DFT results

- Sn<sub>2</sub>Cr (No. 15), non-spin-polarized: GGA-PBE volume 20 Å³/atom; vs measured: Sn2Cr (Fddd): volume = 19.60 Å³/atom (diffraction)